Computed values

TaSnTe4, sheet, +3% biaxial strain in its plane by DFT (PBEsol) => density of states within about 0.2 eV of the Fermi level 0.360 states/eV per atom, energy relative to the unstrained cell 14.56 meV/atom, mean in-plane stress, positive in tension 1.552 N/m
tetragonal RuNiAl2 [P4/mmm] by RPBE => lowest optical phonon at the zone centre (negative if imaginary) 154.7 cm⁻¹
Ti2InN [P63/mmc], -2.25% uniaxial strain along [11-20], other dimensions held by SevenNet-0 (machine-learned potential) => energy relative to the unstrained cell 4.412 meV/atom, uniaxial stress, positive in tension -4.423 GPa
rutile (TiO2) by DFT (PBE) => elastic constant C33 471.4 GPa, elastic constant C44 114.9 GPa, Poisson's ratio (Hill average) 0.276, longitudinal speed of sound in a polycrystal 9.234 km/s, transverse speed of sound in a polycrystal 5.133 km/s, elastic Debye temperature 772.8 K; vs experiment: C33 = 480 GPa (rutile, 298 K), C44 = 125 GPa (rutile, single crystal, 293 K), Poisson's ratio = 0.281 (rutile, single crystal, 298 K, Hill average from single-crystal constants, Brillouin scattering), longitudinal speed of sound = 9.21 km/s (rutile), transverse speed of sound = 5.14 km/s (Voigt-Reuss-Hill average of measured elastic constants), Debye temperature = 760 K (rutile)
orthorhombic CoRhAl [Pmmm] by SevenNet-0 (machine-learned potential) => bulk modulus 136 GPa
hexagonal BeAl2P2S [P-6m2] by rSCAN => hole mass (harmonic mean over directions) 0.415 m_e
In4TeSeS2, freestanding sheet by DFT (PBEsol) (remark: doubtful) => ionization energy 5.58 eV
HfCl4 [P2/c] by optB88-vdW => volume 26.4 Å³ per atom; vs experiment: volume = 27.35 Å³/atom (diffraction)
Ga2TeSe [R3m] by r2SCAN+rVV10 (remark: doubtful: it includes the strain energy of another functional's geometry) => formation energy -0.51 eV per atom
orthorhombic ZrNbTi2O8 [C222], under biaxial strain of +0.8% in the (010) plane by DFT (LDA) => magnetic moment 0.00 μB per atom
orthorhombic PbPd3S4 [Pmmm] by DFT (PBE) => density of states within about 0.2 eV of the Fermi level 0.350 states/eV per atom
tetragonal KYZr2O6 [P4/mmm], using the KLaZr2O6 cell parameters by SCAN => calculated band gap 3.23 eV
monoclinic AlB2N2P [Cm] by rVV10 => hole mass (harmonic mean over directions) 1.287 m_e
tetragonal Ti4Co5Pt [P4/mmm], ε_biax = +3% in the (001) plane, all other strains zero by DFT (PBE) (remark: doubtful) => energy relative to the unstrained cell 27.25 meV/atom
tetragonal In [I4/mmm] by PW91 => density of states within about 0.2 eV of the Fermi level 0.469 states/eV per atom, mean Fermi velocity 14.22 10⁵ m/s
GeSSe, sheet by DFT (PBE) (remark: doubtful) => ionization energy 6.04 eV
trigonal NbWSSe3 [P3m1], under biaxial strain of +3% in the (0001) plane by GFN1-xTB (tight binding) => volume 18.8 Å³ per atom
rhombohedral BaTiO3 by PET-OMat-S (machine-learned potential) => volume 13.6 Å³ per atom; vs experiment: volume = 12.83 Å³/atom (diffraction)
diamond-cubic Ge [Fd-3m] by CHGNet 0.3.0 (machine-learned potential) => shear modulus (Hill average) 4.31 GPa, Young's modulus (Hill average) 12.60 GPa, elastic constant C11 61.11 GPa, elastic constant C12 49.94 GPa, elastic constant C44 3.63 GPa, Poisson's ratio (Hill average) 0.461; vs experiment: shear modulus = 52 GPa (300 K, sqrt(C44(C11-C12)/2) from single-crystal constants), Young's modulus = 141 GPa (orientation average), C11 = 128.4 GPa (diamond, 298 K), C12 = 47.9 GPa (single crystal, 293 K, ultrasonic), C44 = 68 GPa (cubic), Poisson's ratio = 0.278 (diamond cubic, 125 to 375 K)
trigonal CuSb2GaTe5 [P3m1] by rVV10 => volume 29.4 Å³ per atom
orthorhombic Pb2SnTiO6 [Amm2] by DFT (PBE) => hole mass (harmonic mean over directions) 0.626 m_e
orthorhombic Na3FeO4 [Pmn2_1], under biaxial strain of -0.8% in the (001) plane by DFT (PBE) => calculated band gap 0.27 eV
Sn3N4 [I-43d] by vdW-DF2 (remark: doubtful) => hole mass (harmonic mean over directions) 2.042 m_e
monoclinic AuSi2Sb2 [C2/c] by PET-OMat-S (machine-learned potential) (remark: doubtful: it relaxed to a cell whose proportions differ from the given one's by over 8%; without LO-TO splitting) => highest zone-center phonon 401 cm⁻¹
cubic Fe7Ni [Im-3m] by DFT (PBEsol) => density of states within about 0.2 eV of the Fermi level 0.840 states/eV per atom, spin polarisation near the Fermi level -30.77 %, largest spin moment on one atom 2.626 μB
trigonal SnGeSi [P3m1] by RPBE => formation energy 0.13 eV per atom
LiLaSn2O6 [Fm-3m] by DFT (PBE) => volume 13.4 Å³ per atom
monoclinic Ge7Si [C2/m], under biaxial strain of -0.5% in the (001) plane by SCAN => calculated band gap 0.35 eV
SiO2 [Fd-3m], +2.4% uniaxial strain along [111] by PET-OMAD-S+D3(BJ) (machine-learned potential) => energy relative to the unstrained cell 6.011 meV/atom, uniaxial stress, positive in tension 4.749 GPa
hexagonal Au2In [P6_3/mmc] by DFT (PBE) => density 14.28 g/cm³, mean distance to the nearest neighbour 2.835 Å, lattice constant a 4.851 Å, lattice constant c 5.806 Å, mean distance from the Au site to its first shell of neighbours 3.072 Å
tetrataenite (NiFe), P = 5 GPa by DFT (PBE) => calculated band gap 0.00 eV
tetragonal TlGa2Sb3 [I-4m2] by PET-OMat-S (machine-learned potential) => volume 32.9 Å³ per atom